Within PBE, NaCl-type tin monophosphide is found to have an average DOS within approximately ±0.2 eV of the Fermi level of 0.331 states/eV per atom and an average electron speed at the Fermi level of 13.51 10⁵ m/s.
Within r2SCAN, orthorhombic Ti₃MoSi₄ [Pmmm, no. 47] (under biaxial strain of -2.25% in the (010) plane) is found to have an average DOS within approximately ±0.2 eV of the Fermi level of 0.520 states/eV per atom and a mean in-plane stress σ∥ (positive = tensile) of -7.749 GPa.
Within PBE, Pd3Fe [Pm-3m] (on the lattice of Ni3Fe) is found to have an average DOS within approximately ±0.2 eV of the Fermi level of 0.928 states/eV per atom, an average electron speed at the Fermi level of 3.139 10⁵ m/s, a DOS spin polarization near EF of -52.23 % and a maximum atom-resolved spin moment of 2.813 μB. Experiment gives unstrained Pd3Fe (Cu3Au type, Pm-3m) an ordered moment of 2.86 μB (for Fe).
Within PBEsol+SOC, orthorhombic Ru₃Pt [Imm2, no. 44] is found to have an average DOS within approximately ±0.2 eV of the Fermi level of 1.061 states/eV per atom and an average electron speed at the Fermi level of 3.789 10⁵ m/s.
Within PBEsol, monoclinic BaZrAl₄Ge₄ [P2/m, no. 10] (under biaxial strain of -1% in the (001) plane) is found to have an average DOS within approximately ±0.2 eV of the Fermi level of 0.412 states/eV per atom.
A two-dimensional (2D) nanosheet of MnGaAlS₄ was studied in PBE, where its average DOS within approximately ±0.2 eV of the Fermi level equals 0.247 states/eV per atom, its DOS spin polarization near EF equals 20.98 % and its maximum atom-resolved spin moment equals 3.970 μB.
Within optB88-vdW, rhombohedral SnGeIn₂Te₅ [R3m, no. 160] is found to have an average DOS within approximately ±0.2 eV of the Fermi level of 0.305 states/eV per atom.
tetragonal NbZrO₄ [P4/mmm, no. 123] (uniaxial strain ∥ [110]: +3.6%, transverse dimensions constant) was studied in PBE, where its average DOS within approximately ±0.2 eV of the Fermi level equals 0.771 states/eV per atom, its strain energy Es equals 20.54 meV atom⁻¹ and its uniaxial tensile stress (negative in compression) equals 16.45 GPa.
half-Heusler MnPtSn [F4̄3m, no. 216] (under biaxial strain of -2% in the (111) plane) was studied in PBE, where its average DOS within approximately ±0.2 eV of the Fermi level equals 0.589 states/eV per atom, its average electron speed at the Fermi level equals 5.125 10⁵ m/s, its DOS spin polarization near EF equals -16.70 % and its maximum atom-resolved spin moment equals 3.588 μB. Experiment gives unstrained MnPtSn (cubic half-Heusler, F-43m) an ordered moment of 3.52 μB (for Mn, 2 K, powder neutron diffraction).
Within revTPSS, orthorhombic NbTa₂Si₆ [C222, no. 21] (fixed NbV₂Si₆ cell) is found to have an average DOS within approximately ±0.2 eV of the Fermi level of 0.355 states/eV per atom.
Cr2CoGa [Fm-3m] (at 1.5 GPa) was studied in PBE, where its average DOS within approximately ±0.2 eV of the Fermi level equals 1.106 states/eV per atom, its average electron speed at the Fermi level equals 1.812 10⁵ m/s, its DOS spin polarization near EF equals 67.52 % and its maximum atom-resolved spin moment equals 2.234 μB.
TaMo [Cmmm] was studied in r2SCAN, where its average DOS within approximately ±0.2 eV of the Fermi level equals 0.717 states/eV per atom and its average electron speed at the Fermi level equals 6.513 10⁵ m/s.
trigonal Hf₂TiCN₂ [P3̄m1, no. 164] (fixed Hf₂ZrCN₂ cell) was studied in r2SCAN, where its average DOS within approximately ±0.2 eV of the Fermi level equals 0.363 states/eV per atom.
cubic TiTaRu₂ [Fm3̄m, no. 225] (external pressure of 3 GPa) was studied in PBE (remark: doubtful), where its average DOS within approximately ±0.2 eV of the Fermi level equals 0.848 states/eV per atom.
orthorhombic Si₃CGe₂ [Imm2, no. 44] (under biaxial strain of +4.5% in the (001) plane) was studied in GFN1-xTB (tight binding), where its average DOS within approximately ±0.2 eV of the Fermi level equals 0.031 states/eV per atom, its strain energy Es equals 32.26 meV atom⁻¹ and its mean in-plane stress σ∥ (positive = tensile) equals 6.024 GPa.
Within PBEsol, monoclinic TiMoS₃ [P2₁/m, no. 11] is found to have an average DOS within approximately ±0.2 eV of the Fermi level of 0.340 states/eV per atom.
Within WC, hexagonal tantalum mononitride [P6₃/mmc, no. 194] (fixed MoN cell) is found to have an average DOS within approximately ±0.2 eV of the Fermi level of 0.247 states/eV per atom and an average electron speed at the Fermi level of 5.404 10⁵ m/s.
monoclinic cobalt monogermanide was studied in vdW-DF-cx, where its average DOS within approximately ±0.2 eV of the Fermi level equals 0.585 states/eV per atom.
Within PBEsol, tetragonal SrPd₂As₂ [P4/nmm, no. 129] is found to have an average DOS within approximately ±0.2 eV of the Fermi level of 0.495 states/eV per atom.
Within WC, hexagonal Au₂Sn [P6₃/mmc, no. 194] is found to have an average DOS within approximately ±0.2 eV of the Fermi level of 0.348 states/eV per atom.
Within r2SCAN, rhombohedral PbGe [R3m, no. 160] is found to have an average DOS within approximately ±0.2 eV of the Fermi level of 0.206 states/eV per atom.
Within PBE, orthorhombic CoNiSi₂ [Pmc2₁, no. 26] (under biaxial strain of -1.6% in the (001) plane) is found to have an average DOS within approximately ±0.2 eV of the Fermi level of 0.352 states/eV per atom.
Within LDA, orthorhombic MnCoPtNi [Pmmm, no. 47] (under biaxial strain of +4.5% in the (001) plane) is found to have an average DOS within approximately ±0.2 eV of the Fermi level of 1.295 states/eV per atom, an average electron speed at the Fermi level of 2.433 10⁵ m/s, a DOS spin polarization near EF of 21.23 % and a maximum atom-resolved spin moment of 2.732 μB.
Within PBEsol, rhombohedral Ga₅N₄As [R3m, no. 160] is found to have an average DOS within approximately ±0.2 eV of the Fermi level of 0.176 states/eV per atom.
Within rSCAN, tetragonal SnSiSb₂ [P4/mmm, no. 123] is found to have an average DOS within approximately ±0.2 eV of the Fermi level of 0.537 states/eV per atom.
Within LAK, monoclinic Sr₂HfRuO₆ [C2/m, no. 12] is found to have an average DOS within approximately ±0.2 eV of the Fermi level of 0.282 states/eV per atom, a DOS spin polarization near EF of -100 % and a maximum atom-resolved spin moment of 1.442 μB.
Within PBEsol, CsCl-type RuSi [Pm-3m] (on the lattice of RuAl) (remark: doubtful) is found to have an average DOS within approximately ±0.2 eV of the Fermi level of 0.145 states/eV per atom.
cubic PtAu₇ [Fm3̄m, no. 225] was studied in WC, where its average DOS within approximately ±0.2 eV of the Fermi level equals 0.299 states/eV per atom.
trigonal ZrNb₂N₃ [P3̄m1, no. 164] (external pressure of 8 GPa) was studied in r2SCAN, where its average DOS within approximately ±0.2 eV of the Fermi level equals 0.384 states/eV per atom.
A15 Ta₃Si [Pm3̄n, no. 223] (uniaxial strain ∥ [110]: +3%, transverse dimensions constant) was studied in PBE, where its average DOS within approximately ±0.2 eV of the Fermi level equals 1.078 states/eV per atom, its strain energy Es equals 13.14 meV atom⁻¹ and its uniaxial tensile stress (negative in compression) equals 8.190 GPa.
Within PBEsol, K2PbCuCl6 [Fm-3m] (at 0.5 GPa) (remark: doubtful) is found to have an average DOS within approximately ±0.2 eV of the Fermi level of 0.166 states/eV per atom.
orthorhombic Mg₃Sc₃Tl₂ [Amm2, no. 38] was studied in LDA, where its average DOS within approximately ±0.2 eV of the Fermi level equals 0.766 states/eV per atom.